Computed values

| Formula | Space group | Functional | R2SCAN gap with the coupling [eV] | measured |
|---|---|---|---|---|
| CrSr3N4 | Pmn2_1 | r²SCAN with spin–orbit coupling | 1.68 | - |
| SnZnSr2Se5 | Cmc2_1 | r²SCAN with spin–orbit coupling | 0.23 | - |
| C15H11NO3S | P-1 | r²SCAN with spin–orbit coupling | 2.23 | - |
| RbNa2ScCl6 | C2 | r²SCAN with spin–orbit coupling | 4.66 | - |
| TaIr3Ba4O12 | R-3m | r²SCAN with spin–orbit coupling | 0.44 | - |
| CuSr2O2F | R-3m | r²SCAN with spin–orbit coupling | 2.49 | - |
| Bi2Sr6AsP | P2_1/c | r²SCAN with spin–orbit coupling | 0.83 | - |
| HfPtSn | F-43m | r²SCAN with spin–orbit coupling | 0.94 | - |
| pseudowollastonite-type strontium germanate | - | r²SCAN with spin–orbit coupling | 4.13 | band gap 5.2 eV (optical transmission) |
| CsC3N3Se3 | C2/c | r²SCAN with spin–orbit coupling | 1.71 | - |
| PdMgY2O6 | R-3 | r²SCAN with spin–orbit coupling | 2.35 | - |
| Ra2AcNbO6 | C2/m | r²SCAN with spin–orbit coupling | 3.40 | - |
| InGa3As4 | P-43m | r²SCAN with spin–orbit coupling | 0.53 | In0.25Ga0.75As (alloy, F-43m): band gap 1.18 eV (film, strained on GaAs, optical measurement) |
| HgPbBr2 | R-3m | r²SCAN with spin–orbit coupling | 1.52 | - |
| SrYAgS3 | P21/m | r²SCAN with spin–orbit coupling | 1.39 | - |
| C10H10N2O4 | P21/c | r²SCAN with spin–orbit coupling | 2.29 | - |
| BiY2Rb3Se6 | C2/m | r²SCAN with spin–orbit coupling | 2.33 | - |
| C16H12N6O2 | P2_1/c | r²SCAN with spin–orbit coupling | 3.39 | - |
| CuBaCsBr4 | P2_1/m | r²SCAN with spin–orbit coupling | 3.03 | - |
| C2H6N6 | P2_1/c | r²SCAN with spin–orbit coupling | 4.17 | - |
| LiAlAs2O7 | C2 | r²SCAN with spin–orbit coupling | 4.32 | - |
| NaK5Cl6 | C2/m | r²SCAN with spin–orbit coupling | 5.82 | - |
| C7H8N4S | P2_1 | r²SCAN with spin–orbit coupling | 2.73 | - |
| Li2CeS3 | C2/c | r²SCAN with spin–orbit coupling | 1.14 | - |